{"formula": "trigonal Ga4P3As", "sg": "P3m1", "xc": "HSE06", "theoretical VBM–CBM gap [eV]": 1.8, "expt.": "GaP0.75As0.25 (alloy, F-43m): band gap 2.12 eV (300 K, indirect, single-crystal epitaxial film, optical measurement)"}
{"formula": "CsNaLiAs", "sg": "R3m", "xc": "LDA", "theoretical VBM–CBM gap [eV]": 0.0}
{"formula": "orthorhombic CsNa2F3", "sg": "Immm", "xc": "HSE06", "theoretical VBM–CBM gap [eV]": 7.8}
{"formula": "orthorhombic rubidium iodate (RbIO3)", "sg": "Pmn21", "xc": "HSE06", "theoretical VBM–CBM gap [eV]": 3.4, "expt.": "RbIO3 (R3m): optical gap 4.0 eV (at an unstated temperature)"}
{"formula": "monoclinic InGaS2Se", "sg": "Cm", "case": "+2.25% equibiaxial strain in (001)", "xc": "HLE17", "theoretical VBM–CBM gap [eV]": 0.9}
{"formula": "AlGa5N3P3", "sg": "Cm", "xc": "r2SCAN+D3(BJ)", "theoretical VBM–CBM gap [eV]": 0.0}
{"formula": "hexagonal La3CuSnSe7", "sg": "P63", "case": "uniaxially strained by -3% along [11-20]", "xc": "HSE06", "theoretical VBM–CBM gap [eV]": 2.1}
{"formula": "NiAs-type cobalt(II) sulfide", "xc": "TPSS", "theoretical VBM–CBM gap [eV]": 0.0}